PBEsol predicts that BInNSb [P3m1, trigonal] has a formation enthalpy of 0.13 eV/atom.
PBE+U gives CsF6FeMg [Imma, orthorhombic] a highest spin magnetic moment among all atomic sites of 4.430 Bohr magnetons.
rVV10 gives ordered W0.5Mo0.5O3 [P2_1/m, monoclinic] ((001) biaxial strain, ε = +2%) a longest Mo–X distance (X = first-shell neighbor) of 2.210 Å and a strain along the (001) plane normal of -2.821 %.
PET-OMat-S (machine-learned potential) gives Co2Ni3Si10 [Immm, orthorhombic] (+2% (001) biaxial strain, out-of-plane dimension fixed) a strain-induced change in total energy of 10.09 meV/atom and an avg. in-plane stress (+ = tension) of 6.063 GPa.
HSE06@PBE gives N8Si5Zr [I-4, tetragonal] a calculated Eg^dir of 4.782 eV.
PBE+U gives EuGe4Pd4Y3 [Pmmn, orthorhombic] a magnetic moment of 0.58 μB per atom.
Tersoff (force field) gives ordered Si0.1Ge0.9 [Imm2, orthorhombic] ((100) biaxial strain, ε = -0.5%) a V/N of 22.2 Å³/atom.
PBE predicts that Nb2O6Pb [R3, rhombohedral] (+1% (0001) biaxial strain, out-of-plane dimension fixed) has a mean nearest-neighbour distance of 1.974 Å, a distance from oxygen to the closest atom in its first coordination shell of 1.819 Å and a longest O–X distance (X = first-shell neighbor) of 2.340 Å.
r²SCAN+D4 predicts that CSi [P-6m2, hexagonal] has a V/N of 8.9 Å³/atom. Experiment gives CSi (R3m) a volume of 10.33 Å³/atom (diffraction).
PET-OMAD-S (machine-learned potential) predicts that LiPt6Zn [P4/mmm] has a bulk modulus K of 202 GPa.
PBEsol gives AlGa2O6Sc [P1, triclinic] (+1.5% (100) biaxial strain, out-of-plane dimension fixed) a mean nearest-neighbour distance of 1.870 Å, a distance from aluminum to the closest atom in its first coordination shell of 1.774 Å and a longest Al–X distance (X = first-shell neighbor) of 2.124 Å.
PBEsol predicts that H2MgO5Te [C2/c, monoclinic] has a calculated Eg^dir of 2.463 eV.
PBE+U gives MnO5Re [Pnma, orthorhombic] a formation enthalpy of -1.82 eV/atom.
PW91 predicts that AlNbO4 [P2_1/c, monoclinic] has a mh* (harmonic average over directions) of 1.507 m_0.
PET-OMAD-S (machine-learned potential) gives PbCdSSe [R3m] an elastic stiffness constant C11 of 48.88 GPa, an elastic stiffness constant C12 of 34.10 GPa, an elastic stiffness constant C13 of 27.54 GPa, an elastic stiffness constant C33 of 60.25 GPa and an elastic stiffness constant C44 of -17.27 GPa.
PBE gives Cr3Te [Fm-3m, cubic] (remark: doubtful: it includes the strain energy of another functional's geometry) a formation enthalpy of 0.60 eV/atom.